Calculated properties

- monoclinic ThSiPO2N3 (P21/c): DFT-r2SCAN bulk modulus B 174 GPa
- cubic MnFe4Si3 (Im-3m), (211) surface plane: DFT-r2SCAN surface energy 2.32 J/m^2
- rhombohedral Zr4W3Re5 (R-3m), (01-15) surface plane: DFT-r2SCAN surface energy 3.04 J/m^2
- Mo2Re3O2N8H5 (P3m1): r2SCAN+rVV10 formation energy from the elements -0.64 eV atom⁻¹
- orthorhombic NbGaAl (Imm2): DFT-r2SCAN formation energy from the elements -0.17 eV atom⁻¹
- hexagonal YCu3Al2 (P6/mmm): DFT-r2SCAN calculated density 5.87 g/cm³, cohesive energy per atom 4.21 eV atom⁻¹, density of states at the Fermi level 0.428 per eV per atom
- monoclinic Zr4W3Mo3Re2 (C2/m), (001) surface plane: DFT-r2SCAN surface energy 3.09 J/m^2
- rhombohedral V3(BO3)2 (R-3): DFT-HSE06 net spin moment 0.00 Bohr magnetons per atom
- Lu2Mg3O6 (R3m): DFT-r2SCAN mean atomic volume 13.2 A^3/atom
- rhombohedral AlMoO3 (R-3): r2SCAN+U calculated density 5.59 g/cm³, decomposition energy (negative if stable) 20 meV per atom
- Nb5H4S2 (I4/mmm): DFT-PBEsol bulk modulus B 168 GPa
- orthorhombic Hf5Sn7O24 (Pmmm): r2SCAN+rVV10 formation energy from the elements -2.72 eV atom⁻¹
- orthorhombic Co2PdPt2 (Cmmm): DFT-r2SCAN modulus of elasticity in shear 89 GPa, Young's modulus 235 GPa
- orthorhombic BeAl2SiN4 (Pna21): DFT-r2SCAN calculated energy band gap 5.75 eV
- LiNi16Ge15 (Pm): DFT-r2SCAN modulus of elasticity in shear 61 GPa, Young's modulus 161 GPa
- SrZnGe (P63/mmc): DFT-r2SCAN calculated density 5.11 g/cm³, decomposition energy (negative if stable) -82 meV per atom, cohesive energy per atom 3.01 eV atom⁻¹, density of states at the Fermi level 0.14 per eV per atom
- orthorhombic Re23OsAl24Si24 (Amm2): DFT-r2SCAN bulk modulus B 223 GPa
- monoclinic Ag2HgSnTe2Se2 (C2), (100) surface plane: the study of adsorption in HSE06+D4 (starting from r2SCAN+rVV10's structures) E_ads(S) from HSE06+D4 0.87 eV
- trigonal Y18MgMo5O36 (P3): r2SCAN+U mean atomic volume 14.2 A^3/atom
- B20 CoSi (P213): DFT-PBEsol calculated density 6.85 g/cm³, decomposition energy (negative if stable) -147 meV per atom, density of states at the Fermi level 0.16 per eV per atom; vs measured: density 6.65 g/cm³ (cubic)
- tetragonal BaIrAl4Si2 (P4/mmm): DFT-r2SCAN calculated density 5.35 g/cm³, decomposition energy (negative if stable) -26 meV per atom, cohesive energy per atom 4.71 eV atom⁻¹, density of states at the Fermi level 0.27 per eV per atom
- Ti2Cu2GeSi (Pmn21), (120) surface, slab: large: the study of adsorption in BEEF-vdW (on RPBE's structures) standard deviation of the hydrogen adsorption energy over the BEEF-vdW ensemble 0.06 eV
- Rb2CuFeF6 (Fm-3m): r2SCAN+U maximum atomic magnetic moment μ_max 3.97 μ_B, magnetization 0.00 T, energy of the lowest non-ferromagnetic order relative to the ferromagnetic state -10 meV per magnetic atom
- monoclinic MgCdBe2S4 (P21), point defect P_S: the study of a defect (r2SCAN, along one configuration coordinate) RT width of the acceptor PL band 0.41 eV, HR factor of the defect 10.9
- Zn9In14Te6Se24 (C2), (112) surface: r2SCAN+rVV10 (remark: perhaps lowered by a distortion) surface energy 0.57 J/m^2
- hexagonal Ba3Sc2Te2O12 (P-6m2): DFT-HSE06 calculated energy band gap 3.92 eV
- orthorhombic La2ZrO5 (Pnma): DFT-HSE06 calculated energy band gap 5.26 eV
- monoclinic RbCa23BiZr3O32 (Cm): r2SCAN0 mean atomic volume 14.6 A^3/atom
- NbCr4N (P4/nmm): DFT-r2SCAN maximum atomic magnetic moment μ_max 2.60 μ_B, magnetization 0.00 T, magnitude of the spin polarization at the Fermi level 0.00 %, energy of the lowest non-ferromagnetic order relative to the ferromagnetic state -262 meV per magnetic atom
- cubic Ca4Sb3 (I-43d): DFT-r2SCAN calculated density 4.11 g/cm³, decomposition energy (negative if stable) 28 meV per atom, cohesive energy per atom 3.46 eV atom⁻¹, density of states at the Fermi level 0.75 per eV per atom
- B1 rubidium iodide: DFT-HSE06 calculated energy band gap 4.79 eV; vs measured: band gap 6.1 eV (rocksalt)
- NaBaSr4GeSe5 (Amm2): DFT-r2SCAN bulk modulus B 37 GPa